{"formula": "Zr₄CP₄", "sg": "No. 139", "case": "(001) in-plane biaxial strain of -0.75%", "xc": "PBEsol", "ε⊥ (normal to the (001) plane) [%]": 0.956}
{"formula": "SnSeO₅", "sg": "No. 62", "xc": "r²SCAN", "remark": "doubtful: it includes the strain energy of another functional's geometry", "formation energy from the elements [eV per atom]": -0.93}
{"formula": "V₂CN", "sg": "No. 166", "case": "in the unit cell of Ti₂CN", "xc": "LDA", "electronic density of states near the Fermi level (within about 0.2 eV) [states/eV per atom]": 0.610, "⟨vF⟩ [10⁵ m/s]": 3.270}
{"formula": "RbSr₃AsSe₂", "sg": "No. 123", "case": "(001) in-plane biaxial strain of -1%", "xc": "vdW-DF-cx", "mean atomic volume [Å³ per atom]": 35.2}
{"formula": "Co2ZrSi2", "sg": "I4/mmm", "xc": "PET-OMAD-S (machine-learned potential)", "mean atomic volume [Å³ per atom]": 13.1}
{"formula": "YBaCuFeO₅", "sg": "No. 99", "case": "ε_[001] = -1.5%, uniaxial", "xc": "LDA", "mean atomic volume [Å³ per atom]": 11.8}
{"formula": "PbMgZnN₂", "sg": "No. 13", "xc": "MACE-MPA-0 (machine-learned potential)", "mean atomic volume [Å³ per atom]": 14.8}
{"formula": "AgCuCl₂", "sg": "No. 160", "case": "at 6 GPa", "xc": "PBE", "mean atomic volume [Å³ per atom]": 19.9}
{"formula": "TaWNb2P4", "sg": "Amm2", "xc": "PET-OMat-S (machine-learned potential)", "formation energy from the elements [eV per atom]": -0.82}
{"formula": "cubic LaAlO₃", "case": "(001) in-plane biaxial strain of +0.8%", "xc": "PET-MAD-S 1.6 (machine-learned potential)", "strain energy Es [meV/atom]": 1.618, "mean in-plane normal stress in the tension-positive convention [GPa]": 2.942}
{"formula": "Mg₂TiGeO₆", "sg": "No. 146", "xc": "rigid-ion Morse (force field)", "elastic modulus C44 [GPa]": 59.88, "Hill-averaged Poisson ratio": 0.292, "aggregate compressional wave velocity VP [km s⁻¹]": 8.191, "polycrystalline transverse sound velocity [km s⁻¹]": 4.437, "Debye temperature derived from elastic moduli [K]": 678.8}
{"formula": "AgCu₂In", "sg": "No. 156", "xc": "PW91", "remark": "doubtful", "electronic density of states near the Fermi level (within about 0.4 eV) [states/eV per atom]": 0.254}
{"formula": "Pb3ZrTi2O9", "sg": "Pm", "xc": "r²SCAN", "remark": "doubtful", "direction-averaged hole mass mh (harmonic mean) [m₀]": 0.562}
{"formula": "NaCl-type LaP", "xc": "PBE", "shear modulus (VRH average) [GPa]": 46.18, "Hill Young's modulus EH [GPa]": 114.7, "elastic modulus C11 [GPa]": 166.5, "elastic modulus C12 [GPa]": 27.87, "elastic modulus C44 [GPa]": 35.00}
{"formula": "Sr₂CdFeO₄", "sg": "No. 139", "case": "(100) in-plane biaxial strain of -2.4%", "xc": "PBEsol", "mean atomic volume [Å³ per atom]": 13.6}
{"formula": "BaTb₂Mn₂O₇", "sg": "No. 12", "lab value": "volume 12.66 Å³/atom (diffraction)", "xc": "PBE+U", "mean atomic volume [Å³ per atom]": 13.1}
{"formula": "BiCuSeO", "sg": "No. 129", "case": "at 16 GPa", "lab value": "BiCuSeO (tetragonal ZrSiCuAs-type, P4/nmm) at ambient pressure: band gap 0.84 eV (powder, UV-Vis-NIR diffuse reflectance)", "xc": "B3LYP", "calculated electronic band gap [eV]": 1.98}
{"formula": "In₃Na₅O₄", "sg": "No. 8", "xc": "r²SCAN", "remark": "doubtful: it includes the strain energy of another functional's geometry", "formation energy from the elements [eV per atom]": -1.02}
{"formula": "SnSbF", "sg": "P-6m2", "case": "at 4 GPa", "xc": "PBEsol", "electronic density of states near the Fermi level (within about 0.2 eV) [states/eV per atom]": 0.444, "⟨vF⟩ [10⁵ m/s]": 7.329}
{"formula": "Sr₂CrO₄", "sg": "No. 69", "lab value": "Sr2CrO4 (Pna21): volume 14.80 Å³/atom (diffraction)", "xc": "PBEsol", "remark": "not the ground state; doubtful: it relaxed to a cell whose proportions differ from the given one's by over 8%", "mean atomic volume [Å³ per atom]": 12.6}
{"formula": "TaPtSe4", "sg": "P2/m", "xc": "vdW-DF", "mean atomic volume [Å³ per atom]": 25.5}
{"formula": "Cu₃TaSe₂Te₂", "sg": "No. 35", "xc": "MS2", "calculated electronic band gap [eV]": 1.20}
{"formula": "cubic K3Sb", "sg": "Fm-3m", "lab value": "band gap 1.4 eV (cubic, p-type)", "xc": "GW (G0W0@PBE)", "calculated lowest direct band-gap energy E_dir [eV]": 1.581}
{"formula": "alpha-PbO2", "sg": "Pbcn", "case": "-1% biaxial strain in the (100) plane", "xc": "LDA", "remark": "doubtful: it relaxed to a cell whose proportions differ from the given one's by over 8%", "strain energy Es [meV/atom]": 1.121, "mean in-plane normal stress in the tension-positive convention [GPa]": -1.472}